DFT results

According to r²SCAN, Ag2GaAlO4 (I-4) has an electrons per atom (filled shells, Ag 4d) of 9.9, a band centre from the valence band top (filled shells, Ag 4d) of -1.74 eV, an electrons per atom (filled shells, Ga 4s) of 0.5, a band centre from the valence band top (filled shells, Ga 4s) of -6.59 eV, an electrons per atom (filled shells, Ga 4p) of 0.8 and a band centre from the valence band top (filled shells, Ga 4p) of -4.39 eV.
According to r²SCAN, Sr2PdPtGa4 (Amm2) has an electrons per atom (filled shells, Pd 4d) of 9.3, a band centre from the Fermi level (filled shells, Pd 4d) of -3.59 eV, an electrons per atom (filled shells, Pt 5d) of 9.0, a band centre from the Fermi level (filled shells, Pt 5d) of -3.68 eV, an electrons per atom (filled shells, Ga 4s) of 1.3 and a band centre from the Fermi level (filled shells, Ga 4s) of -6.25 eV.
According to r²SCAN, Cu2PtSn4 (R-3m) has an electrons per atom (filled shells, Pt 5d) of 9.1, a band centre from the Fermi level (filled shells, Pt 5d) of -3.77 eV, an electrons per atom (filled shells, Cu 3d) of 9.7, a band centre from the Fermi level (filled shells, Cu 3d) of -3.62 eV, an electrons per atom (filled shells, Sn 5s) of 1.6 and a band centre from the Fermi level (filled shells, Sn 5s) of -7.34 eV.
According to r2SCAN+rVV10, C8H8N2O2S4Zn (P-1) has a hole mass (at 11° from [101]) of 8.4 m_e, a hole mass (at 30° from [011]) of 9.7 m_e and a hole mass (at 24° from [110]) of 30 m_e.
According to r2SCAN+rVV10, Ba2DyS5Tl (Cmc21) has an electron density of states mass of 0.27 m_e, an effective density of conduction states at 300 K of 3.6e+18 per cm³, a distance to the next conduction band of 1.01 eV, a hole mass of 2.4 m_e, a hole density of states mass of 3.1 m_e and an effective density of valence states at 300 K of 1.3e+20 per cm³.
According to r2SCAN+rVV10, thallous sulfide (Tl2S) (R3) has an electron effective mass of 0.63 electron masses.
According to r²SCAN, SrYNpO6 (P-31c) has a distance to the next valence band of 0.03 eV.
According to r2SCAN+rVV10, CsVOBr4 (C2) has a formation energy of -1.53 eV per atom.
At the r2SCAN+rVV10 level, RaGdCuSe3 (Cmcm) shows a mean Bader charge (Ra) of 1.49 e, a mean Bader charge (Gd) of 1.84 e, a mean Bader charge (Cu) of 0.30 e and a mean Bader charge (Se) of -1.21 e.
According to HSE06, AuBF5 (P4/n) has a sizes of the largest moments within atomic spheres (Au) of 0.53 μB.
At the r²SCAN level, IK4O6 (R-3c) shows a formation energy of -1.23 eV per atom.
According to r²SCAN, Co5Fe (P-62m) has a mean interband ε2 from 800 to 2500 nm of 28.
At the r²SCAN level, Bi2ClHoO4 (P4/mmm) shows a volume of 16.6 Å³ per atom. In the lab, it shows a volume of 16.46 Å³/atom (diffraction).
According to r2SCAN+U, CrFe3Ni2O24P6 (R3) has a mean Bader charge (Ni) of 1.47 e, a mean Bader charge (Fe) of 2.07 e, a mean Bader charge (Cr) of 2.23 e, a mean Bader charge (P) of 3.90 e and a mean Bader charge (O) of -1.45 e.
At the r2SCAN shifted to the HSE06 gap level, BHN2Sr2 (Pnma) shows an onset of direct absorption at 1 per μm of 4.40 eV, a calculated onset above band gap of 0.32 eV, an onset of direct absorption at 10 per μm of 4.57 eV, a direct absorption at 589 nm of 0.00 per μm and an efficiency of an ideal solar cell 0.5 μm thick by direct absorption of 0.0 %.
According to r2SCAN+rVV10, F10Hg3Nb2O4S (Fdd2) has a nearest neighbours (S–O) of 1.46 Å, a nearest neighbours (Nb–F) of 1.87 Å, a nearest neighbours (Hg–O) of 2.27 Å and a nearest neighbours (Hg–Hg) of 2.57 Å.